{"formula": "CO₂", "sg": "P4₂/mnm", "xc": "HISS", "calculated bandgap [eV]": 9.32}
{"formula": "In4S2Se3Te", "sg": "Pm", "xc": "r2SCAN+D3(BJ)", "V/N [Å^3/atom]": 26.6}
{"formula": "Pb₃NiN₂O", "sg": "P4/mmm", "xc": "SOGGA", "magnetization M [μB per atom]": 0.04}
{"formula": "Rb₂PdPtO₄", "sg": "Amm2", "case": "+1.2% equibiaxial strain in (100)", "xc": "r2SCAN", "longest O bond length in the first coordination shell [angstrom]": 1.972, "(100) out-of-plane strain [%]": -0.281}
{"formula": "Sn3Se2Te", "sg": "P-3m1", "case": "started as P-3m1", "xc": "SOGGA", "remark": "doubtful: it includes the strain energy of another functional's geometry", "formation energy [eV per atom]": -0.39}
{"formula": "InGa4PAs4", "sg": "R3m", "xc": "PET-OMAD-S (machine-learned potential)", "elastic stiffness coefficient c44 [GPa]": 28.80, "Poisson's ratio (Voigt–Reuss–Hill average)": 0.275, "HV (empirical estimate) [GPa]": 5.039, "speed of sound (longitudinal, polycrystalline) [km s⁻¹]": 4.556, "vt (polycrystal) [km s⁻¹]": 2.540, "Debye temperature from elastic constants [K]": 295.0}
{"formula": "LiBiO₂", "sg": "P2₁/m", "xc": "PBEsol+D3(BJ)", "V/N [Å^3/atom]": 13.9, "experiment": "LiBiO2 (Ibam): volume = 14.51 Å³/atom (diffraction)"}
{"formula": "Na2IrF6", "sg": "P-31m", "case": "at 10 GPa", "xc": "HISS", "maximum atom-resolved spin moment [μ_B]": 0.644}
{"formula": "BeCaO₂", "sg": "I-42d", "case": "+1% equibiaxial strain in (001)", "xc": "DD-PBE0", "calculated lowest direct bandgap [eV]": 7.514, "median optical excitation energy [eV]": 12.64}
{"formula": "Ga₂Te₅", "sg": "Cmc2₁", "case": "+0.8% axial strain in the [100] direction", "xc": "PET-MAD-S 1.6+D3(BJ) (machine-learned potential)", "strain energy per atom [meV per atom]": 0.357, "σ_uniaxial (tensile > 0) [GPa]": 0.436}
{"formula": "Sr2MgNbO6", "sg": "C2/m", "case": "-1.5% biaxial strain in the (001) plane", "xc": "r2SCAN", "density of states within about 0.2 eV of the Fermi energy [states/eV per atom]": 0.644, "strain energy per atom [meV per atom]": 5.055, "average in-plane stress (tensile positive) [GPa]": -3.921}
{"formula": "ordered Sn₀.₇₅Ge₀.₂₅Te", "sg": "P2/c", "case": "-1.5% axial strain in the [001] direction", "xc": "PBEsol", "optical reflectance for 589 nm light [%]": 76.95, "refractive index n (λ = 589 nm)": 2.751, "imaginary part of the refractive index at 589 nm": 5.803, "refractive index n (λ = 193 nm)": 1.418, "imaginary part of the refractive index at 193 nm": 2.098}
{"formula": "Lu₃NbO₇", "sg": "Pnma", "xc": "MACE-MPA-0+D3(BJ) (machine-learned potential)", "K0 [GPa]": 148}
{"formula": "MnV5B8", "sg": "C2", "case": "-1% biaxial strain in the (100) plane", "xc": "PBEsol", "density of states within about 0.4 eV of the Fermi energy [states/eV per atom]": 0.489, "spin polarization ratio near the Fermi energy [%]": 2.78, "strain energy per atom [meV per atom]": 3.490, "average in-plane stress (tensile positive) [GPa]": -7.149}
{"formula": "Ca₂Pd₃Ga", "sg": "R-3m", "xc": "HSE06", "elastic stiffness coefficient c33 [GPa]": 170.2, "elastic stiffness coefficient c44 [GPa]": 22.20, "Poisson's ratio (Voigt–Reuss–Hill average)": 0.322, "speed of sound (longitudinal, polycrystalline) [km s⁻¹]": 4.438, "vt (polycrystal) [km s⁻¹]": 2.276, "Debye temperature from elastic constants [K]": 284.3}
{"formula": "CaLa₃Ni₂Si₂", "sg": "P1", "case": "using the CaLa₃Pt₂Si₂ cell parameters", "xc": "HSE06", "calculated bandgap [eV]": 0.00}
{"formula": "YSeCl", "sg": "Pmmn", "xc": "r2SCAN+D3(BJ)", "V/N [Å^3/atom]": 28.5}
{"formula": "SrZnO₂", "sg": "R-3m", "case": "+2% equibiaxial strain in (10-10)", "xc": "TASK", "calculated bandgap [eV]": 3.72, "experiment": "SrZnO2 (Pnma): band gap = 3.95 eV (nanostructure, optical absorption edge)"}
{"formula": "ordered SnSe₀.₅Te₀.₅", "case": "two-dimensional (2D) nanosheet, strained -1% along both in-plane axes", "xc": "LAK", "remark": "doubtful: it relaxed to a cell whose proportions differ from the given one's by over 8%", "me* [m0]": 0.31}
{"formula": "Hf₃S₂Te₄", "sg": "P3m1", "xc": "rev-vdW-DF2", "density of states within about 0.2 eV of the Fermi energy [states/eV per atom]": 0.241}
{"formula": "UCu₂Si₂", "sg": "P4/nmm", "xc": "r2SCAN", "V/N [Å^3/atom]": 15.8, "experiment": "UCu2Si2 (I4/mmm): volume = 15.75 Å³/atom (diffraction)"}
{"formula": "Cd₂ZnS₂Se", "sg": "P3m1", "xc": "PET-MAD-S 1.6 (machine-learned potential)", "remark": "without LO-TO splitting", "highest phonon wavenumber at q = 0 (without LO–TO splitting) [cm⁻¹]": 305}
{"formula": "ordered Cs₀.₂₅Rb₀.₇₅GdSe₂", "sg": "R-3m", "xc": "MACE-MPA-0 (machine-learned potential)", "shear modulus (VRH average) [GPa]": 21.85, "modulus of elasticity (Hill average) [GPa]": 53.98, "elastic stiffness coefficient c11 [GPa]": 69.14, "elastic stiffness coefficient c12 [GPa]": 17.22, "elastic stiffness coefficient c13 [GPa]": 18.44, "elastic stiffness coefficient c33 [GPa]": 60.02}
{"formula": "CoGaAl", "sg": "P4₂/mmc", "xc": "r2SCAN", "elastic stiffness coefficient c33 [GPa]": 340.0, "elastic stiffness coefficient c44 [GPa]": 66.99, "Poisson's ratio (Voigt–Reuss–Hill average)": 0.256, "speed of sound (longitudinal, polycrystalline) [km s⁻¹]": 6.399, "vt (polycrystal) [km s⁻¹]": 3.667, "Debye temperature from elastic constants [K]": 497.0}